Simulation summary

With PBEsol, we obtain for Mo2GaC MAX phase (+2% uniaxial strain along [1-100], other dimensions held) a density of states within about 0.2 eV of the Fermi level of 0.577 states/eV per atom, an energy relative to the unstrained cell of 5.038 meV/atom and a uniaxial stress, positive in tension of 6.103 GPa.
With r2SCAN, we obtain for K2PdS2 (Cmc21) a static dielectric constant of 8.5.
With PET-OMat-S (machine-learned potential), we obtain for PbZnS2 (R-3m) a formation energy of -0.47 eV/atom.
Calculations on NbVCl6 (I4/mmm) with PBEsol (remark: not the ground state) yield a volume of 27.0 Å³/atom.
With HSEsol, we obtain for HfZr4 (No. 87) a lowest optical phonon at the zone centre (negative if imaginary) of 88.28 cm⁻¹.
Calculations on Zn5STe4 (No. 82) with PBEsol yield a hole mass (harmonic mean over directions) of 0.225 m_e, a shear modulus (Hill average) of 25.90 GPa, a Young's modulus (Hill average) of 67.12 GPa, an elastic constant C11 of 83.72 GPa and an elastic constant C12 of 36.99 GPa.
Calculations on Nb2CSb (No. 194) (on the lattice of Hf2CSb) with r2SCAN yield a lowest optical phonon at the zone centre (negative if imaginary) of 46.59 cm⁻¹.
With rev-vdW-DF2, we obtain for Pt6GaSb (No. 225) a density of states within about 0.2 eV of the Fermi level of 0.435 states/eV per atom.
With mBEEF, we obtain for La2W4Pb3SiC2 (No. 107) a volume of 19.2 Å³/atom.
With r2SCAN, we obtain for ZnCdSn2P2As2 (No. 5) (+3% uniaxial strain along [001]) (remark: without LO-TO splitting) a highest zone-center phonon frequency of 324 cm-1.
With PBEsol, we obtain for ZrVP (I4/mmm) a formation energy of -1.19 eV/atom.
Calculations on Cs2O8IBr (I-4m2) with PBEsol (remark: without LO-TO splitting) yield a highest zone-center phonon frequency of 868 cm-1.
With PET-OMat-S (machine-learned potential), we obtain for Cu3Sn2S2 (No. 166) a volume of 18.4 Å³/atom.
Calculations on Mn2RuC6N6 (No. 162) with PBEsol (remark: not the ground state) yield a largest spin moment on one atom of 4.240 μB.
With HSE06+BSE, we obtain for CsSbF6 (No. 225) a binding energy of the lowest direct exciton of 4.609 eV, an energy of the lowest bright exciton of 4.459 eV and a refractive index at 589 nm with excitons of 1.364. Measurements on CsSbF6 (R-3) find a refractive index of 1.406 (powder, at 589 nm, along c, grain immersion in white light).
With PBEsol, we obtain for CaMgTl2Br6 (No. 148) an elastic constant C33 of 26.08 GPa, an elastic constant C44 of 9.29 GPa, a highest zone-centre vibration of the computed cell of 228.7 cm⁻¹, a Poisson's ratio (Hill average) of 0.349, a longitudinal speed of sound in a polycrystal of 2.577 km/s and a transverse speed of sound in a polycrystal of 1.241 km/s.
With MACE-MPA-0 (machine-learned potential), we obtain for Ta2V3Ge (No. 166) a lowest optical phonon at the zone centre (negative if imaginary) of 106.8 cm⁻¹.
Calculations on IrRh2Al3 (No. 65) with LDA yield a calculated band gap of 0.00 eV.
With HSE06, we obtain for Au2Ag3 (No. 139) (at 3 GPa) a calculated band gap of 0.00 eV.
Calculations on TaNb2 (No. 63) with HISS yield a calculated band gap of 0.00 eV.
With SCAN, we obtain for Sc2GaAlN4 (No. 82) (remark: doubtful: it includes the strain energy of another functional's geometry) a formation energy of -1.45 eV/atom.
With HSE06, we obtain for CuCdAs (No. 186) a bulk modulus of 64 GPa.
Calculations on tetragonal PbTiO3 (No. 99) (-3.6% uniaxial strain along [100], other dimensions held) with PBEsol yield a calculated band gap of 1.58 eV.
Calculations on CaLa2TiO6 (No. 146) (on the lattice of CaLa2HfO6) with PBEsol yield a lowest optical phonon at the zone centre (negative if imaginary) of 104.1 cm⁻¹, a mean electronic relative permittivity of 4.905, a long-wavelength refractive index (mean over directions) of 2.215 and a birefringence (extraordinary less ordinary index) of -0.068.